Simulation summary

Task: estimate the DFT-PBEsol result for Mg3ZnSi4N8 in P1.
Answer: theoretical band gap 3.7 eV

Task: estimate the SevenNet-0 (machine-learned potential) result for a (101) slab of Bi2O2Se in I4/mmm, no. 139 (t_film = 7.3 Å).
Answer: surface energy 0.4 J/m²

Task: estimate the DFT-PBE result for NbWMo in Fmm2.
Answer: density of states within about 0.2 eV of the Fermi level 0.496 states/eV per atom and mean Fermi velocity 7.768 10⁵ m/s

Q: What does AM05 give for RuAg in R-3m, no. 166?
A: The density of states within about 0.4 eV of the Fermi level is 1.243 states/eV per atom.

Q: What does DFT-PBEsol give for a nanosheet of Ge2SiH (outermost H replaced by Cl)?
A: The ionization potential is 5.8 eV.

Q: What does DFT-PBEsol give for Cs2PbCl6 in I4/mmm?
A: The mean electron mass is 0.46 electron masses.

Experiment gives Rb2PdC2 (P-3m1) an optical gap of 2.77 eV (at the absorption edge's inflection point, at an unstated temperature, by diffuse reflectance, on a powder).
Q: What does hybrid DFT (HSE06) give for the (11-20) surface of Rb2PdC2 in P-3m1 (10.9 Å film)?
A: The theoretical band gap is 1.7 eV.

Q: What does PBE+D3(BJ) give for W2MoReS8 in Pm, no. 6?
A: The lattice constant a is 7.033 Å, the lattice constant b is 3.143 Å, the lattice constant c is 9.416 Å, the density is 7.319 g/cm³, the mean distance to the nearest neighbour is 2.401 Å and the β of the conventional cell is 98.92 °.

Task: estimate the DFT-PBEsol result for a nanosheet of PbI2.
Answer: ionization potential 6.3 eV

Task: estimate the DFT (r2SCAN) result for a neutral arsenic-on-gallium antisite (site 5 of 5) in InGa5As5Sb in P3m1, no. 156 (supercell size: 36 atoms, reference: pure elements).
Answer: defect formation energy 2.1 eV

Q: What does HSE06+D3(BJ) give for InGaPSb in Pmm2, no. 25 (remark: doubtful: it includes the strain energy of another functional's geometry)?
A: The energy of mixing from In2PSb and Ga2PSb in the P-4m2 structure is 20.08 meV/atom.

Q: What does DFT-PBE give for the (10-10) surface of Cs3RbBr2I2 in R-3m (7.4 Å film) (remark: doubtful: it includes the strain energy of another functional's geometry)?
A: The surface energy is 0.2 J/m².